Computed values

Task: estimate the PBE+D3 result for Al3Te4 (space group Fd-3m).
Answer: formation energy from the elements -0.32 eV per atom

Q: What does DFT (LDA) give for GeSi4C4Sn (space group Imm2) (+2% biaxial strain in the (001) plane, other dimensions held)?
A: The electronic DOS in a window of about ±0.2 eV centered on the Fermi energy is 0.098 states/eV per atom and the average in-plane stress (tensile positive) is 6.882 GPa.

Task: estimate the DFT-PBEsol result for the cesium lead arsenide CsPb₄As₃ (space group #123).
Answer: mean atomic volume 33.9 A^3/atom

Q: What does PET-OMat-S (machine-learned potential) give for the strontium manganese molybdenum oxide Sr₂MnMoO₆ (space group #225) (at p = 4.5 GPa)?
A: The mean atomic volume is 12.8 A^3/atom.
Experimentally, Sr2MnMoO6 (P21/c) at ambient pressure has a volume of 12.81 Å³/atom (diffraction).

Q: What does PET-MAD-S 1.6 (machine-learned potential) give for CdHgZn2S4 (space group P3m1) (remark: without LO-TO splitting)?
A: The ω_max(Γ) is 336 1/cm.

Q: What does DFT-PBE give for Ni₁₂Ga₃Sn intermetallic (space group #123)?
A: The maximum local spin moment is 0.300 μ_B.

Task: estimate the PBEsol+U result for the gold chloride AuCl (space group #186).
Answer: calculated band gap E_g 0.00 eV

Q: What does SevenNet-l3i5 (machine-learned potential) give for TiMnGa2 (space group Cmmm)?
A: The formation energy from the elements is -0.37 eV per atom.

Q: What does DFT-PBEsol give for Mg2CuZnO4 (space group P4mm)?
A: The density ρ is 5.324 g/cm3, the average distance from each atom to its closest neighbor is 2.092 angstrom, the a-axis lattice constant is 2.990 angstrom, the cell length c is 8.424 angstrom and the mean distance between the copper site and the 6 closest atoms is 2.111 angstrom.

Q: What does DFT-r2SCAN give for the hafnium nitride HfN (space group #194) (uniaxially strained by +1.2% along [0001])?
A: The mean atomic volume is 11.6 A^3/atom.
As measured, unstrained HfN (Fm-3m) has a volume of 11.53 Å³/atom (diffraction).

Task: estimate the DFT-r2SCAN result for ordered In₀.₂Ga₀.₆Al₀.₂P (space group #160).
Answer: calculated band gap E_g 1.61 eV

Q: What does DFT-PBEsol give for Fe3Pt2 (space group P4/mmm) (spins ferromagnetic)?
A: The K_0 is 216 GPa.

Task: estimate the DFT-PBEsol result for AgCaLaTeO6 (space group F-43m).
Answer: formation energy from the elements -1.80 eV per atom

Q: What does DFT-PBEsol give for BiY₄AsO₄ (space group #12)?
A: The formation energy from the elements is -2.79 eV per atom.

Q: What does LAK give for TaVN2 (space group P-6) (+1.5% uniaxial strain along [1-100], other dimensions held)?
A: The calculated band gap E_g is 0.00 eV.

Task: estimate the PBE0@PBE result for ordered In₀.₆Al₀.₄Sb (space group #44).
Answer: calculated band gap E_g 1.42 eV

Q: What does MACE-MPA-0 (machine-learned potential) give for the nickel tin antimonide Ni₃Sn₂Sb₂ (space group #8)?
A: The K_0 is 96 GPa.

Q: What does HSE06@PBE give for Hf₃Si₃N₈ (space group #5)?
A: The calculated direct gap E_g,dir is 3.003 eV.

Task: estimate the DFT-PBE result for a sheet of In2SeS (+1% biaxial strain in its plane) (remark: doubtful).
Answer: conduction band minimum below the vacuum level 4.80 eV

Q: What does PBE+D3(BJ) give for the nickel cadmium oxide NiCdO₄ (space group #38) (at p = 5 GPa)?
A: The mean atomic volume is 10.4 A^3/atom.

Q: What does DFT-PBEsol give for the niobium nitride NbN (space group #186) (at p = 9 GPa)?
A: The electronic DOS in a window of about ±0.2 eV centered on the Fermi energy is 0.286 states/eV per atom and the mean Fermi velocity ⟨v_F⟩ is 3.222 10⁵ m/s.

Task: estimate the DFT-PBE result for L11 PtCo (ferromagnetically ordered).
Answer: net magnetic moment μ 1.06 μ_B/atom
Experimentally, PtCo (tetragonal, P4/mmm) has a saturation moment per atom of 1.18 μB.

Q: What does DFT-PBEsol give for PbAl2HfO6 (space group P4/mmm) (at 6 GPa)?
A: The relative volume change is -2.666 %.

Q: What does PET-OMat-S+D3(BJ) (machine-learned potential) give for ordered CdTe₀.₇₅Se₀.₂₅ (space group #215)?
A: The frequency of the lowest Γ-point optical mode (negative values denote imaginary frequencies) is 27.82 1/cm.